DFT results

Formula & Symmetry & Case & Functional & Remark & Result & measured \\
\hline
ZrTiPt2Si2 & P-4m2 & - & N12 & - & Debye temperature from elastic wave velocities 353.5 K & - \\
Pd$_{3}$Ni$_{3}$GeSi$_{5}$ & P4mm & - & r²SCAN+rVV10 & - & ΔE$_{f}$ -0.4 eV/atom & - \\
Fe$_{2}$AlSe$_{2}$ & I4/mmm & - & PET-OMat-S (machine-learned potential) & - & average volume per atom 18 Å3/atom & - \\
Sn5Ge4Si7 & Pm & - & r2SCAN & - & average volume per atom 25 Å3/atom & - \\
TaW2Al6 & C222 & - & r²SCAN+rVV10 & - & calculated bandgap 0.0 eV & - \\
NiAuSn4 & P4/mmm & - & PET-OMat-S (machine-learned potential) & - & compression modulus 68 GPa & - \\
TaS$_{2}$ & R-3m & ε_[11-20] = +2.4%, uniaxial & rev-vdW-DF2 & - & average volume per atom 20 Å3/atom & unstrained TaS2 (Fmm2): volume = 35.06 Å³/atom (diffraction) \\
Pb$_{2}$GeSe$_{4}$ & P2$_{1}$/m & - & r2SCAN & - & effective mass of electrons 0.28 m_0 & - \\
Ag$_{3}$POSe$_{3}$ & Cm & - & HSE06 & - & average volume per atom 23 Å3/atom & - \\
Ba2Sr2SiGe & P-4m2 & - & HSE12s & - & calculated smallest direct gap 0.450 eV & - \\
TaNbRu3 & I4mm & - & PBEsol & - & average volume per atom 15 Å3/atom & - \\
FeCo$_{2}$S$_{4}$ & C2/m & - & SevenNet-l3i5 (machine-learned potential) & - & average volume per atom 14 Å3/atom & - \\
Ba$_{6}$Pt$_{5}$O$_{15}$ & R32 & keeping the Ba$_{6}$Ni$_{5}$O$_{15}$ lattice & HSE12s & doubtful: a missing or small moment may come from starting with too little spin, or none & calculated smallest direct gap 1.444 eV & - \\
Au$_{3}$Si & Pm-3m & - & SCAN & - & electronic density of states near the Fermi level (within about 0.2 eV) 0.355 states/eV per atom; mean Fermi velocity ⟨v$_{F}$⟩ 8.150 10⁵ m/s & - \\
Co$_{2}$NiPd & P2$_{1}$/m & keeping the Co$_{2}$NiCu lattice & HSE12s & doubtful: the run may have ended in a false, metastable or unconverged electronic or spin state & electronic density of states near the Fermi level (within about 0.2 eV) 0.264 states/eV per atom; degree of spin polarisation around E$_{F}$ -24.76 %; max. atomic spin moment m$_{s}$ 2.341 μB & - \\
SrWPO$_{2}$ & P4/mmm & pressurized to 4 GPa & MS2 & - & average volume per atom 15 Å3/atom & - \\
LuAg$_{7}$O$_{12}$ & Im-3 & - & OFR2 & - & electronic density of states near the Fermi level (within about 0.4 eV) 0.349 states/eV per atom & - \\
Ti$_{2}$CoPtSi$_{2}$ & R3m & keeping the Ti$_{2}$CoNiSi$_{2}$ lattice & HSE06 & - & calculated bandgap 0.0 eV & - \\
Ni$_{5}$InP & P4/mmm & - & HSE12s+SOC & - & electronic density of states near the Fermi level (within about 0.2 eV) 0.132 states/eV per atom & - \\
KO$_{2}$Cl & Cmcm & - & LDA & - & calculated smallest direct gap 2.746 eV & - \\
Zr$_{4}$NiGa & P4/mcc & pressurized to 3 GPa & PBEsol & - & electronic density of states near the Fermi level (within about 0.4 eV) 1.193 states/eV per atom & - \\
Zr2Mo2CN3 & Imm2 & +1% uniaxial strain along [010], other dimensions held & r2SCAN & - & electronic density of states near the Fermi level (within about 0.2 eV) 0.434 states/eV per atom; energy relative to the unstrained structure 2.101 meV per atom; applied uniaxial stress (σ > 0 for tension) 6.168 GPa & - \\
gamma-TiAl & - & - & LDA & - & frequency of the lowest Γ-point optical mode (negative values denote imaginary frequencies) 272.5 1/cm & - \\
Rb$_{2}$TiWN$_{4}$ & I-4 & - & HSE06 & - & calculated bandgap 2.7 eV & - \\
Au$_{5}$Sn$_{4}$Bi & P3m1 & - & vdW-DF-C09 & doubtful: it includes the strain energy of another functional's geometry & ΔE$_{f}$ 0.0 eV/atom & - \\
CoB$_{2}$O$_{4}$ & C2/c & spin-parallel state & PBEsol & - & net magnetization 0.4 μB/atom & - \\
ZrPdAuIn & F-43m & (111) plane strained biaxially by -1% & HSE06 & - & electronic density of states near the Fermi level (within about 0.2 eV) 0.315 states/eV per atom; mean Fermi velocity ⟨v$_{F}$⟩ 7.845 10⁵ m/s & - \\
V$_{4}$InC$_{2}$As & P-6m2 & - & r2SCAN & - & compression modulus 180 GPa & - \\
Ag$_{2}$Cu$_{3}$Al$_{5}$ & Cm & (100) plane strained biaxially by -0.8% & LDA & - & electronic density of states near the Fermi level (within about 0.2 eV) 0.229 states/eV per atom & - \\
CoPdAu2Sn4 & C2/m & - & vdW-DF-C09 & - & electronic density of states near the Fermi level (within about 0.2 eV) 0.558 states/eV per atom & - \\
C$_{8}$H$_{12}$O$_{4}$ & P-1 & pressurized to 2 GPa & LDA & - & calculated smallest direct gap 3.075 eV & - \\
NbTa5Mo6 & Immm & +1.8% shear strain between [001] and [010] & SevenNet-0 (machine-learned potential) & - & energy relative to the unstrained structure 0.656 meV per atom; shear stress component 0.693 GPa & - \\